First-principles data

* cubic Sc₅AgS₈ (F4̄3m): r2SCAN meta-GGA density 3.17 g/cm³, energy above competing phases 31 meV/atom, cohesive energy 5.28 eV/atom
* Zn3MnS4 (P3m1), (11-20) surface: r2SCAN meta-GGA surface energy 0.52 J/m2
* Sr4Zn (Cmcm): r2SCAN meta-GGA largest atomic moment 0.07 μB, magnetisation 0.00 T, size of the spin polarisation at Fermi level 0.00 %, lead of parallel spins over the best other order -4 meV per magnetic atom
* orthorhombic Ir₄WV₃ (Cmmm): r2SCAN meta-GGA volume 14.0 Å³/atom
* monoclinic Ag₃RbTe₂ (C2/m), (0 0 1) face: r2SCAN meta-GGA ionization energy 2.65 eV
* monoclinic Bi₂Hg₄Rb₃ (C2/m): DFT (PBEsol) shear modulus 11 GPa, Young's modulus 27 GPa
* orthorhombic Zn₄Pd₄Gd₃ (Immm): r2SCAN meta-GGA resistivity times mean free path 19.5 10⁻¹⁶ Ω m², resistivity times mean free path, along the best axis 12.1 10⁻¹⁶ Ω m², resistivity times mean free path, along the worst axis 30.3 10⁻¹⁶ Ω m², spin polarisation of the current, negative for the minority spin 0.00 %
* orthorhombic Ni₂MgP₄ (Fddd): PBEsol+DMFT at 600 K with a fixed double counting, paramagnetic paramagnet's gap by DMFT 0.0 eV, mass enhancement by DMFT 1.21, electronic heat capacity coefficient γ by DMFT, per formula unit 9.7 mJ/(mol K²), largest instantaneous local moment along one axis by DMFT 0.97 μB, paramagnet's largest lasting local moment along one axis by DMFT 0.09 μB
* trigonal Sn₂Se₃ (P3̄m1): r2SCAN meta-GGA bulk modulus 28 GPa
* orthorhombic Pt₈La₂B (Amm2): r2SCAN meta-GGA density 15.55 g/cm³, energy above competing phases -13 meV/atom, cohesive energy 6.32 eV/atom, states at Fermi level 0.31 per eV per atom
* Hf2InB (P63/mmc): r2SCAN meta-GGA calculated band gap 0.00 eV
* monoclinic In₅Mg₇ (C2/m): r2SCAN meta-GGA volume 23.1 Å³/atom
* orthorhombic CrRb₂F₅ (Pnma): HSE06 hybrid DFT calculated band gap 5.79 eV
* tetragonal Ga₂ZnS₄ (P4̄2m): r2SCAN meta-GGA bulk modulus 58 GPa
* trigonal Co₂Fe₇ (P3̄m1): r2SCAN meta-GGA density 8.19 g/cm³, energy above competing phases 11 meV/atom, cohesive energy 4.79 eV/atom, states at Fermi level 0.33 per eV per atom
* tetragonal MnCa₂F₆ (P4₂/mnm), (1 0 3) face: r2SCAN+U surface energy 0.62 J/m2
* monoclinic CaSO₄·2H₂O (C2/c): r2SCAN+rVV10 density 2.39 g/cm³, energy above competing phases 2 meV/atom, cohesive energy 4.40 eV/atom; vs expt.: density = 2.32 g/cm³ (selenite (gypsum))
* hexagonal RhLi (P6̄m2): DFT (PBEsol) calculated band gap 0.00 eV; vs expt.: band gap = 0 eV (a metal, no gap)
* monoclinic GeSbSe (C2/m): r2SCAN+rVV10 formation energy -0.10 eV/atom
* orthorhombic TiY₂O₅: HSE06 hybrid DFT Young's modulus in HSE06 189 GPa, shear modulus 73.5 GPa, bulk modulus in HSE06 148 GPa
* Pb2TiO(SeO3)2ClF (P21): r2SCAN+rVV10 volume 15.7 Å³/atom; vs expt.: volume = 15.90 Å³/atom (293 K, diffraction)
* Zr3NiO (Cmcm): r2SCAN meta-GGA volume 16.0 Å³/atom
* monoclinic ZrHfO₄ (P2₁): the RPA on formation and cohesion (on r2SCAN's orbitals) (remark: from hcp Zr) formation energy by the RPA -3.72 eV per atom
* rock-salt SnSe (Fm3̄m): the RPA on formation and cohesion (on r2SCAN's orbitals) cohesive energy by the RPA 3.27 eV per atom; vs expt.: SnSe (Pnma): cohesive energy = 619 kJ/mol (heats of formation)